Calculated properties

MnFeGa₁₂ [Amm2] | OFR2 | average DOS within approximately ±0.4 eV of the Fermi level 0.370 states/eV per atom
PtAl₄Ge, (101) film, thickness ≈ 14 Å, indices referred to the ordered cell | PBEsol | work function Φ 4.03 eV
ZrTiAs₂Te₂ [Imm2], neutral titanium monovacancy, 30 atoms/cell | r²SCAN | average DOS within approximately ±0.4 eV of the Fermi level 0.384 states/eV per atom
NiGaO3, (001) film, about 9 Å thick ({0001} on the underlying hexagonal axes), with Sc for the outermost Ga | PBEsol | average nearest-neighbor distance 1.892 Å | distance between the outermost atomic planes 6.832 Å | shortest interatomic distance between a substituted site and the remainder of the film 1.979 Å
CrFe3Sb4 [P-3m1], (10-10) surface, 6.8 Å film | HSE06 | theoretical energy gap 0.00 eV
Hf₃Si₂, (101) film, around 8 angstroms thick, outermost hafnium swapped out for zirconium | PBEsol | average DOS within approximately ±0.2 eV of the Fermi level 0.824 states/eV per atom
CuC4NH3I [P-1], Au substituting for Cu, 1 in 4 | HSE06+D3(BJ) | theoretical largest eigenvalue gap in the neighborhood of the Fermi level 1.966 eV | theoretical E_LUMO − E_HOMO 1.966 eV [measured: undoped CuC4NH3I (P-1): band gap 2.28 eV (powder, diffuse reflectance)]
SrSn₂As₂ [R3̄m] | PBEsol | average volume per atom 27.1 Å³/atom [measured: volume 27.27 Å³/atom (diffraction)]
Ti₆PdAu [Pm3̄], indium-on-palladium substitution, 1 out of 4 | TM | average DOS within approximately ±0.4 eV of the Fermi level 1.165 states/eV per atom
In₄GaP₄As(010) surface [Imm2], 4.1 Å thick layer | HISS | ionization potential 5.87 eV
Al3AsSb2 [I-4m2], (100) surface, 8.5 Å film | r²SCAN | electron affinity (EA) 4.09 eV
ErV₁₇B₁₂ [P4/m] | r²SCAN | average DOS within approximately ±0.4 eV of the Fermi level 0.468 states/eV per atom | degree of spin polarisation around E_F -2.92 % | maximum site-projected spin moment 2.978 Bohr magnetons
stannite copper zinc tin selenide, palladium-on-copper substitution, 1 out of 8 | r²SCAN+rVV10 | substitutional energy 0.80 eV
ThTl2F6 [P-62m], neutral F vacancy (1-fold site), 27-atom cell | r²SCAN | mean radial displacement of the defect's first coordination shell (positive outward) 0.283 Å | greatest distance moved by any host atom 0.377 Å
D022 tantalum trialuminide [I4/mmm], tungsten-on-tantalum substitution, 1 out of 9 | rev-vdW-DF2 | average DOS within approximately ±0.4 eV of the Fermi level 0.211 states/eV per atom
LuScMn₄C₄ [F222] | r²SCAN+rVV10 | heat of formation -0.30 eV per atom
Mg₄Pt₂PdAu [R3̄m], neutral magnesium monovacancy (14-fold site), 32 atoms/cell | r²SCAN | mean radial displacement of the defect's first coordination shell (positive outward) -0.035 Å | greatest distance moved by any host atom 0.197 Å
Ta₂Co₃Au₂(0001) surface [R3̄m], 19.9 Å thick layer | MACE-MPA-0 (machine-learned potential) | surface formation energy 1.18 J/m2
t-hafnium(IV) oxide | HSE06 | theoretical largest eigenvalue gap in the neighborhood of the Fermi level 6.364 eV | theoretical E_LUMO − E_HOMO 6.364 eV [measured: HfO2 (amorphous): band gap 5.7 eV (electron energy loss spectroscopy)]
ZrTa₂C [Cmmm] | SevenNet-l3i5 (machine-learned potential) | minimum optical phonon frequency ω_min at the Γ point (imaginary modes negative) 98.36 1/cm
In₄Ga₂Te₃Se₃ [Cm], sheet, 2 layers thick | r²SCAN+rVV10 | energy of cleavage 0.27 J/m2
ScCl (scandium(I) chloride) [R3̄m], sheet, 2 layers thick | r²SCAN+D3(BJ) | average DOS within approximately ±0.2 eV of the Fermi level 1.633 states/eV per atom
Ti₄TaRu₃Cu₂(112̄0) surface [R3m], 4.3 Å thick layer | r²SCAN | surface formation energy 2.10 J/m2
InGaNAs [Pmc21], (110) surface, 16.4 Å film | HSE06 | theoretical smallest direct gap 0.999 eV